DFT results

trigonal Ga7AlN5As3 (P3m1), under biaxial strain of -4.5% in the (0001) plane by r2SCAN => mean density of states in a window of roughly ±0.4 eV centred on E_F 0.086 states/eV per atom, energy relative to the unstrained structure 54.60 meV/atom, mean in-plane stress σ_∥ (positive = tensile) -13.74 GPa
rhombohedral CaB2SiO6 (R-3), (11-20) plane strained biaxially by +2%, remaining dimensions unchanged by HSE06+BSE => exciton binding energy (lowest direct state) 1.402 eV, lowest dipole-allowed exciton energy 6.847 eV, n_BSE(589 nm) 1.781
orthorhombic CaNiGa2 (Cmcm) by r2SCAN+rVV10 => mean density of states in a window of roughly ±0.2 eV centred on E_F 0.423 states/eV per atom
Bi3InSe6 (R3m) by r2SCAN+D3(BJ) => lowest Γ-point phonon frequency excluding acoustic modes (imaginary reported as negative) 16.39 cm⁻¹
tetragonal Rb2TeO2F4 (I4/m) by r2SCAN+D3(BJ) => ΔH_f -2.26 eV per atom
rhombohedral ordered Mg0.5Zn0.5O (R-3m) by DD-RSH-CAM => calculated min. direct gap 6.638 eV; vs experiment: Mg0.5Zn0.5O (alloy, P63mc): band gap 4.5 eV (film)
tetragonal HfZrTi2N4 (I4/mmm) by PET-OMAD-S (machine-learned potential) (remark: without LO-TO splitting) => maximum zone-center phonon frequency (no LO-TO splitting) 635 cm⁻¹
orthorhombic Ti2NbN3 (Immm) by r2SCAN => mean atomic volume 9.9 Å³/atom
beta-MoNi4, under biaxial strain of +1.5% in the (001) plane by revTPSS => calculated electronic band gap 0.00 eV; vs experiment: unstrained MoNi4 (I4/m): band gap 0 eV (metallic, no gap)
rhombohedral LiLuS2 (R-3m) by r2SCAN => mean atomic volume 19.4 Å³/atom
orthorhombic Eu2Ag2Al (Immm) by PBEsol (remark: without LO-TO splitting) => maximum zone-center phonon frequency (no LO-TO splitting) 257 cm⁻¹
tetragonal ordered Ge0.125Si0.875C (P-4m2) by PBEsol (remark: doubtful) => CBM effective mass 0.33 m_0
tetragonal Ba4Hf3PbO12 (P4/mmm) by PBEsol => lowest Γ-point phonon frequency excluding acoustic modes (imaginary reported as negative) 51.14 cm⁻¹, mean clamped-ion dielectric constant 5.121, mean long-wavelength refractive index 2.263
monoclinic Cu2Al2SeS3 (C2) by HSE06 => a 11.88 Å, b-axis lattice constant 5.406 Å, lattice parameter c 5.420 Å, ρ_calc 3.804 g/cm3, mean NN distance 2.296 Å, lattice angle β of the conventional cell 116.7 °
orthorhombic Ta3Rh5 (Cmmm), under biaxial strain of -1.6% in the (001) plane by r2SCAN (remark: without LO-TO splitting) => maximum zone-center phonon frequency (no LO-TO splitting) 226 cm⁻¹
cubic Cs2SiCl6 (Fm-3m) by WC (remark: doubtful) => hole effective mass m_h* harmonically averaged over directions 2.305 m_0
W3TiC2Si2 (P3m1) by PBEsol+SOC (remark: doubtful: it includes the strain energy of another functional's geometry) => ΔH_f -0.24 eV per atom
SrSnPbTe3 (Imm2) by SCAN+rVV10 => CBM effective mass 0.12 m_0
cubic Ca4Po3Te (Pm-3m), (001) plane strained biaxially by +3.6%, remaining dimensions unchanged by PBEsol => energy relative to the unstrained structure 23.00 meV/atom, mean in-plane stress σ_∥ (positive = tensile) 2.804 GPa
Ta2TiSi3C6 (P3m1) by HSE12s => mean density of states in a window of roughly ±0.4 eV centred on E_F 0.256 states/eV per atom
rhombohedral CaAl2SnO6 (R3) by HSE06+BSE => n_BSE(589 nm) 2.037
Bi3AsTe6 (R3m) by rVV10 (remark: without LO-TO splitting) => maximum zone-center phonon frequency (no LO-TO splitting) 159 cm⁻¹
trigonal ordered PtSe1.75S0.25 (P3m1) by r2SCAN+D3(BJ) => ΔH_f -0.45 eV per atom
tetragonal BaZn3Al (I4mm) by r2SCAN+rVV10 => mean density of states in a window of roughly ±0.2 eV centred on E_F 0.563 states/eV per atom